Calculated properties

DFT-HSE06 run on Ag₂S₃SnTeZn [Cm, No. 8] finished: computed energy gap = 0.94 eV
EAM (force field) run on hcp Al, +1.6% uniaxial strain along [0001] finished: strain-induced change in total energy = 0.695 meV atom⁻¹, applied uniaxial stress (σ > 0 for tension) = 0.879 GPa
rMS-RPBEl run on NbW₂ [Cmcm, No. 63], +2.4% biaxial strain in the (100) plane, other dimensions held finished: DOS within ~0.2 eV of EF = 0.457 states/eV per atom
r²SCAN-L run on ZrTa5C6 [P-3m1] (remark: doubtful: it includes the strain energy of another functional's geometry) finished: formation energy from the elements = -0.75 eV/atom
DFT (LDA) run on AlLiRh₂ [Fm3̄m, No. 225] finished: DOS within ~0.2 eV of EF = 0.683 states/eV per atom, average vF = 5.591 10⁵ m/s
rVV10 run on MoSe₂Te₂Zr [P2/m, No. 10] (remark: without LO-TO splitting) finished: top zone-centre optical mode = 246 cm-1
DFT-PBEsol run on LiCaBr3 [R3c] finished: mean clamped-ion dielectric constant = 3.408, static refractive index n(0) averaged over directions = 1.846, optical birefringence (extraordinary minus ordinary) = -0.001
GW (G0W0 from r²SCAN) run on AlP [P42/mnm], +1.5% uniaxial strain along [001] finished: computed energy gap = 2.63 eV [measured: unstrained AlP (zinc blende, F-43m): band gap = 2.43 eV (298 K)]
GAM run on Mg₂O₄Si [Fd3̄m, No. 227], +1.5% uniaxial strain along [111] finished: mean atomic volume = 9.7 Å³ per atom [measured: unstrained Mg2O4Si (Fd-3m): volume = 9.36 Å³/atom (diffraction)]
DFT-r2SCAN run on B2 MnNi, -0.8% uniaxial strain along [110] finished: theoretical density = 7.584 g/cc, average nearest-neighbor distance = 2.524 Å, shortest Ni–neighbor distance in the first coordination shell = 2.524 Å, maximum distance from Ni to its first-shell neighbors = 2.533 Å, mean ε_trans = 0.243 %
DFT-r2SCAN run on Au₂Cl₆Ra [Immm, No. 71] finished: DOS within ~0.2 eV of EF = 0.132 states/eV per atom, G_VRH = 7.03 GPa, E_VRH = 19.64 GPa, ν (Hill average) = 0.396, longitudinal acoustic velocity (polycrystalline average) = 2.759 km s⁻¹, polycrystalline shear wave velocity = 1.145 km s⁻¹
DFT-r2SCAN run on F₆NiRbSb [P3, No. 143] (remark: doubtful) finished: electron band mass = 5.16 m₀
DFT-HSE06 run on O₃Ti₂ [C2/m, No. 12] finished: DOS within ~0.4 eV of EF = 0.291 states/eV per atom
PET-OMat-S+D3(BJ) (machine-learned potential) run on AcH₆Rh [R3̄m, No. 166] (remark: without LO-TO splitting) finished: top zone-centre optical mode = 1940 cm-1
SevenNet-l3i5 (machine-learned potential) run on CrNY₂ [R3̄m, No. 166], -1.5% biaxial strain in the (0001) plane finished: lowest optical phonon frequency at Γ (imaginary shown as negative) = 105.0 cm-1
PET-OMat-S (machine-learned potential) run on Ag₂SiTe₄Zn [I4̄, No. 82] finished: C44 = 21.88 GPa, ν (Hill average) = 0.330, longitudinal acoustic velocity (polycrystalline average) = 3.356 km s⁻¹, polycrystalline shear wave velocity = 1.691 km s⁻¹, Debye temperature derived from elastic moduli = 180.2 K